Within PET-OMat-S (machine-learned potential), monoclinic Pd3PtNi6 intermetallic (Pm) (Pm-ordered, unlike-pair fraction 18%) is found to have a volume of 12.8 Å³/atom.
hexagonal MgYNi2 intermetallic (P63/mmc) was studied in MACE-MPA-0 (machine-learned potential), where its B0 equals 81 GPa.
Within DFT (LDA), rhombohedral palladium selenide Pd2Se3 (R-3m) (remark: doubtful: it includes the strain energy of another functional's geometry) is found to have an enthalpy of formation of -0.25 eV/atom.
cubic cesium lead fluoride Cs2PbF6 (Fm-3m) (cell parameters taken from Cs2SnF6) was studied in DFT-PBEsol, where its static relative permittivity equals 7.3.
SnPt3S8 (C2/m) (-2.4% biaxial strain in the (100) plane) was studied in r²SCAN+rVV10, where its calculated min. direct gap equals 1.365 eV.
Within rev-vdW-DF2, N (Immm) is found to have a volume of 20.7 Å³/atom.
B3AlN3As (Pmm2) was studied in DFT-HSE06, where its density of states N(E) averaged over approximately EF ± 0.2 eV equals 0.067 states/eV per atom.
hexagonal Nb4Pd3 intermetallic (P6/mmm) was studied in DFT-PBEsol, where its B0 equals 215 GPa.
Within mBEEF, tetragonal vanadium chromium carbide V3CrC4 (P4/mmm) is found to have a density of states N(E) averaged over approximately EF ± 0.2 eV of 0.606 states/eV per atom.
PbSn2HgSe4 (P2/m) was studied in DFT-r2SCAN, where its density of states N(E) averaged over approximately EF ± 0.4 eV equals 0.270 states/eV per atom.
Cs2ZnClI3 (Immm) was studied in DFT-PBEsol (remark: without LO-TO splitting), where its top zone-centre optical mode equals 135 1/cm.
Within DFT-r2SCAN, SrCaPd2CuGe3 (P1) (+2% uniaxial strain along [001]) is found to have a density of states N(E) averaged over approximately EF ± 0.4 eV of 0.530 states/eV per atom, a strain energy of 1.279 meV per atom and a σ_uniaxial (tensile > 0) of 1.133 GPa.
orthorhombic As1 K1 S3 (Immm) was studied in DFT-PBEsol, where its enthalpy of formation equals -0.45 eV/atom.
Within DFT-PBEsol, theta-Al2O3 (under uniaxial strain of +2.4% in the [100] direction) is found to have an electron effective mass m* of 0.37 m0.
Within HSE06+D3(BJ), monoclinic C28 F14 O6 (P21/c) is found to have a calculated band gap of 1.66 eV.
Within DFT-PBEsol, tetragonal Co5Pt4 intermetallic (I4/mmm) (remark: doubtful: two programs disagree under PBEsol) is found to have an extinction coefficient k at 589 nm of 4.838.
trigonal B2 C8 Hg1 N8 (P-3m1) (at p = 0.5 GPa) was studied in r²SCAN+D3(BJ) (remark: doubtful), where its mh* (harmonic average over directions) equals 3.574 m0.
Within HISS, trigonal As1 C1 Co2 Cr4 (P-3m1) (cell parameters taken from Cr4Zn2CAs) is found to have a calculated band gap of 0.00 eV.
HfPdCuIn (F-43m) was studied in DFT-r2SCAN, where its density of states N(E) averaged over approximately EF ± 0.2 eV equals 0.361 states/eV per atom, its average Fermi velocity equals 5.427 10⁵ m/s, its G_VRH equals 43.91 GPa, its aggregate Young's modulus Y (VRH) equals 120.2 GPa, its elastic stiffness c11 equals 175.8 GPa and its elastic stiffness c12 equals 139.7 GPa.
Within DFT-HSE06, monoclinic potassium titanium oxide K2Ti4O9 (C2/m) (remark: doubtful) is found to have a mh* (harmonic average over directions) of 4.790 m0.
trigonal mercury zinc telluride HgZnTe2 (P3m1) was studied in DFT-r2SCAN, where its strong-absorption onset (α = 10 μm⁻¹) equals 2.100 eV, its reflectance (589 nm) equals 31.11 %, its refractive index n (λ = 589 nm) equals 3.453, its extinction coefficient k at 589 nm equals 0.471, its refractive index n (λ = 193 nm) equals 1.383 and its extinction coefficient k at 193 nm equals 2.221.
rhombohedral B2 C1 U1 (R-3m) was studied in DFT-HSE06, where its calculated band gap equals 0.00 eV. Measurements on B2 C1 U1 (R-3m) find a band gap of 0 eV (β, rhombohedral, a metal, no gap).
cubic NdMg2La intermetallic (Fm-3m) was studied in DFT-r2SCAN (remark: not the ground state), where its enthalpy of formation equals -0.08 eV/atom.
Within HLE16, beta-Li3N (P63/mmc) (shear strain of +1.5% between the [11-20] and [1-100] directions) is found to have an electron effective mass m* of 0.42 m0.
monoclinic ScZr5 intermetallic (Cm) (at p = 2 GPa) was studied in DFT (LDA), where its density of states N(E) averaged over approximately EF ± 0.2 eV equals 0.801 states/eV per atom.
monoclinic Cu4 Ge1 Sn1 Te6 (Cm) (under uniaxial strain of +0.5% in the [010] direction) was studied in DFT-r2SCAN, where its density of states N(E) averaged over approximately EF ± 0.4 eV equals 0.188 states/eV per atom, its strain energy equals 0.139 meV per atom and its σ_uniaxial (tensile > 0) equals 0.367 GPa.
triclinic PdAgSn6 intermetallic (P-1) was studied in PET-OMat-S (machine-learned potential), where its enthalpy of formation equals -0.10 eV/atom.
Within DFT-PBEsol, triclinic silver gold mercury sulfide AgAu3Hg4S4 (P-1) (biaxially strained by -1.5% in the (100) plane) is found to have a calculated min. direct gap of 0.533 eV.
Within DFT-PBEsol, monoclinic lead yttrium niobium oxide Pb2YNbO6 (C2/m) (cell parameters taken from Pb2LaNbO6) is found to have a calculated min. direct gap of 2.411 eV.
Within DFT-PBEsol, monoclinic As2 Ge4 K4 P1 Sb1 (Cm) is found to have a mh* (harmonic average over directions) of 0.323 m0.
trigonal Ta3Co7FeAl intermetallic (P3m1) was studied in DFT-r2SCAN, where its volume equals 12.8 Å³/atom.
Within DFT-r2SCAN, hexagonal platinum silicide Pt2Si (P63/mmc) is found to have a volume of 15.0 Å³/atom. Experiment gives Pt2Si (I4/mmm) a volume of 15.49 Å³/atom (diffraction).